rhombohedral CdSnF₆ (R3̄), Sn_Cd (q = 0) center, 32-atom host supercell, chemical potentials taken from the elemental phases; DFT-PBEsol (remark: doubtful: it includes the strain energy of another functional's geometry); formation energy -0.25 eV
(1 1 0)-oriented tetragonal TaWMo surface (I4mm), d_slab = 4.5 Å; DFT-PBEsol; WF 4.60 eV
ZnTe (F-43m), (110) surface, 4.3 Å film; SCAN; ionisation energy 5.50 eV [measured: ionisation energy 5.76 eV ((110) face)]
(112̄0)-oriented hexagonal ScHfSi surface (P6₃/mmc), d_slab = 4.7 Å; optB88-vdW; N(E) within ~0.2 eV of E_F 1.233 states/eV per atom
hexagonal Nb₂W₃C₂N₃ (P6̄m2), P_C center, 1 of 8 replaced; DFT-PBE; length of lattice vector a 2.959 angstrom; length of lattice vector c 14.46 angstrom; mean distance between the dopant and its 6 nearest neighbours 2.345 angstrom; relative variation of the volume per atom 2.091 %
Si7C (P-43m); MACE-MPA-0 (machine-learned potential); largest normal-mode wavenumber at the simulation cell's Brillouin-zone center 463.5 1/cm; ΔH_mix from the Fd3̄m end members C and Si 169.5 meV per atom
tetragonal TiPd₂Zn (P4/mmm); PET-OMAD-S (machine-learned potential); formation energy from the elements -0.58 eV/atom
trigonal Co₂NiSi₆ (P3̄m1), Sb_Si center (next to 1 Co and 3 Ni), 1 of 24 replaced; DFT-PBE; N(E) within ~0.4 eV of E_F 0.223 states/eV per atom
(112̄0)-oriented hexagonal PdAg₃ surface (P6̄m2), d_slab = 7.1 Å; DFT-PBEsol; calculated band gap 0.00 eV
cubic ThSc₃ (Pm3̄m); DFT-PBEsol (remark: doubtful); N(E) within ~0.4 eV of E_F 1.460 states/eV per atom; ΔH_mix from the Fm3̄m end members Th and Sc -1.805 meV per atom
monoclinic GeSiN₂O (P2₁), B_Si center, 1 of 6 replaced; DFT-PBEsol; length of lattice vector a 5.323 angstrom; unit cell dimension b 4.946 angstrom; length of lattice vector c 5.351 angstrom; mean distance between the dopant and its 4 nearest neighbours 1.549 angstrom; relative variation of the volume per atom -2.484 %
HfZrS4 (P-3m1); HSE06@PBE; calculated largest gap near E_F 1.635 eV; calculated HOMO-LUMO gap 1.635 eV
3R-niobium(IV) selenide, two-dimensional structure, N = 4 layers; PBE+D3(BJ); energy of cleavage 0.64 J m-2
Sb4Se3Te3 (Pm), sheet, 2 layers; PBE+D3(BJ); energy of cleavage 0.47 J m-2
corundum-type In2O3 (R-3c); HSE06@PBE; calculated minimum direct band gap 2.641 eV [measured: In2O3 (cubic, Ia-3): band gap 2.8 eV (direct)]
(112̄0)-oriented wurtzite mercury(II) sulfide surface, d_slab = 10.4 Å; DFT-HSE06 (remark: doubtful: the cells may differ in a second way, such as a distortion that only some of them made, so their differences needn't come from the stated change); calculated minimum direct band gap 1.977 eV [measured: bulk HgS (P3121): band gap 2.1 eV (red form)]
trigonal LaY₃O₆ (P3m1), Ca_Y center (site 1 of 3), 1 of 12 replaced; r2SCAN+D3(BJ)-ATM; total magnetic moment per cell 1 μB; max. atomic spin moment m_s 0.260 μB
Cd5S4Se (Imm2), (100) surface, 8.3 Å film; DFT-PBEsol; ionisation energy 5.92 eV
rhombohedral NbWS₄ (R3m), Fe_Nb center, 1 of 4 replaced; PBE+D3(BJ) (remark: doubtful); length of lattice vector a 3.190 angstrom; length of lattice vector c 35.53 angstrom; mean distance between the dopant and its 6 nearest neighbours 2.319 angstrom; relative variation of the volume per atom -2.027 %
zircon-type yttrium vanadate; DFT-r2SCAN; average volume per atom 13.4 A^3/atom [measured: volume 13.28 Å³/atom (diffraction)]
HfNbSnS6 (P3m1); PBE+D3(BJ); length of lattice vector a 3.538 angstrom; length of lattice vector c 17.28 angstrom
tetragonal Pb₂RuTaO₆ (P4/mmm); BLYP; N(E) within ~0.4 eV of E_F 0.295 states/eV per atom; degree of spin polarisation around E_F -29.76 %; max. atomic spin moment m_s 0.618 μB
1T-PtSe2 (P-3m1); DFT-r2SCAN (remark: doubtful: it includes the strain energy of another functional's geometry); formation energy from the elements -0.43 eV/atom
orthorhombic ordered Zr₀.₅Ti₀.₅Si (Pmn2₁); DFT-r2SCAN; lowest optical-branch frequency at the BZ center (negative for an imaginary mode) 159.8 1/cm
trigonal GeBiSb₃Te₇ (P3m1), V_Te (q = 0) center (site 6 of 7), 36-atom host supercell, chemical potentials taken from the elemental phases; DFT (LDA) (remark: doubtful: it includes the strain energy of another functional's geometry); formation energy 2.24 eV
Sc2TiSiO7 (Cm); DFT-PBEsol; length of lattice vector a 6.394 angstrom; unit cell dimension b 8.654 angstrom; length of lattice vector c 4.947 angstrom; crystallographic density D_x 3.444 g/cm^3; ⟨d_NN⟩ 1.775 angstrom; lattice parameter β (conventional cell) 101.8 deg
Al4P3As (Pm), neutral P interstitial, 32-atom cell; WC (remark: doubtful); total magnetic moment per cell 0.332 μB; max. atomic spin moment m_s 0.084 μB
manganese thiophosphate (MnPS₃), two-dimensional structure; DFT-PBEsol (remark: not the ground state); WF 5.04 eV
monoclinic Y₂Sc₂AlInN₆ (P2/m); DFT-PBEsol; formation energy from the elements -1.37 eV/atom
hexagonal niobium(IV) sulfide (NbS₂) (P6₃mc), two-dimensional structure, N = 3 layers; PBE+D3(BJ); N(E) within ~0.2 eV of E_F 0.578 states/eV per atom
(1 1 0)-oriented orthorhombic TiGeSi surface (F222), d_slab = 6.4 Å; DFT-PBE; WF 4.58 eV
ScLuO₃, (001)-oriented slab, thickness t ≈ 12 Å (ordered-cell indices), S substitution at the outermost O sites; DFT-PBE; ionisation energy 5.84 eV